Simulation summary

When ScRuNOF₆ [Imm2] is calculated with HSE06, the calculated smallest direct band-gap energy Eg,dir is 4.10 eV.
We ran PBEsol on Zr₂ZnSi₂As₂ [P4̄m2] and found that its ΔHf is -0.73 eV atom⁻¹.
We ran r²SCAN on PtNbO2 [P-6m2] and found that its D_calc is 11.06 g/cm^3, its energy relative to the most stable decomposition products is 392 meV atom⁻¹, its cohesive energy per atom is 6.24 eV atom⁻¹ and its density of states at the Fermi energy is 0.11 per eV per atom.
We ran DD-r²SCANH with spin-orbit coupling on FeGa2Al [P-421m] and found that its Eg^dir − Eg (DD-r2SCANH) is 0.34 eV.
We ran QSGW with the vertex on LaSbS₃ [P2₁/c] and found that its bandgap Eg (QSGW + vertex) is 2.52 eV and its Eg^dir (QSGW + vertex) is 2.55 eV.
We ran r²SCAN on a (0001)-oriented surface of PbGe₅O₁₂ [P3̄1m] and found that its surface energy σ is 1.22 J m-2.
We ran r²SCAN+rVV10 on LiIn₂GeSb [I2₁2₁2₁] and found that its magnetic moment is 0.00 μB/atom.
We ran r²SCAN on a (101̄2)-oriented surface of Mg₂AsI₃Br₄ [P3̄] and found that its surface energy σ is 0.10 J m-2.
When Be₃N [P3̄m1] is calculated with r²SCAN, the ΔHf is -0.28 eV atom⁻¹.
We ran r²SCAN, harmonic on Ni₄CuBe₈ [R3̄m] and found that its minimum optical phonon frequency at q = 0 (r2SCAN, imaginary given as negative) is 103 cm⁻¹, its frequency of the top phonon branch at Γ at the r2SCAN level, ignoring LO-TO splitting is 602 cm⁻¹, its lowest r2SCAN vibrational frequency among modes that double the unit cell (negative for an imaginary mode) is 54 cm⁻¹, its frequency of the most unstable phonon mode from r2SCAN (negative, or 0 if all modes are stable) is 0 cm⁻¹, its upper limit of the r2SCAN phonon spectrum is 608 cm⁻¹ and its average phonon frequency (r2SCAN) is 365 cm⁻¹.
We ran r²SCAN on a (100)-oriented surface of LuCuZnAs₂ [Pnma] (remark: perhaps lowered by a distortion) and found that its surface energy σ is 0.82 J m-2.
When PrPd₄Te₂ [P4₂/mnm] is calculated with r²SCAN, the volume per atom is 20.1 Å³/atom.
When lanthanum tantalate [Cmc2₁] is calculated with r²SCAN, the ΔHf is -3.52 eV atom⁻¹.
We ran r²SCAN on a (201)-oriented surface of Cs₂VSe₃ [Cmcm] and found that its surface energy σ is 0.18 J m-2.
We ran r²SCAN on cupric chloride [Pbca] (remark: the magnetic order is undecided) and found that its largest atomic magnetic moment is 0.58 μ_B, its saturation magnetic polarisation Js is 0.00 T and its energy by which FM order is favored over the best competing order is -1 meV per magnetic atom. Measurements on CuCl2 (monoclinic layered, C2/m) find an ordered moment of 0.5 μB (for Cu, 2 K, neutron powder diffraction).
We ran r²SCAN+rVV10 on Ge₄O₃F₉ [R3] and found that its D_calc is 4.13 g/cm^3 and its cohesive energy per atom is 4.25 eV atom⁻¹.
We ran first-order quasi-harmonic phonons in HSE06 (with r²SCAN's k-mesh correction) on YNbN2 [P63/mmc] and found that its HSE06 volume at 300 K including vibrational effects is 12.07 Å³/atom and its degree of cancellation of the positive part of the thermal expansion by negative-γ phonon modes at 300 K with the HSE06 hybrid functional is 0.00 %.
We ran r²SCAN+rVV10 on Li2Sc2O [Fd-3m] and found that its max ν_NQR(⁴⁵Sc) is 14.39 MHz.
When InAsS₄ [I4̄] is calculated with DD-r²SCANH with spin-orbit coupling, the calculated electronic band gap is 3.37 eV.
We ran r²SCAN on a (001)-oriented surface of TcRuB₄ [Pmmn] and found that its surface energy σ is 2.86 J m-2.
When HgZn₂Se₃ [Imm2] is calculated with HSE06, the calculated smallest direct band-gap energy Eg,dir is 1.36 eV.
When CsTi₂SbO₆ [P2₁/m] is calculated with r²SCAN, the D_calc is 3.88 g/cm^3, the energy relative to the most stable decomposition products is 28 meV atom⁻¹ and the cohesive energy per atom is 5.59 eV atom⁻¹.
We ran r²SCAN+rVV10 on ZnHf4S8 [F-43m] and found that its volume per atom is 21.1 Å³/atom.
We ran Meep, on r²SCAN on Y₂AlGe₂ [Immm] and found that its wire-grid polarizer extinction ratio at 365 nm is 31.9 dB and its optical transmission through the wire-grid polarizer (WGP) at 365 nm is 65 %.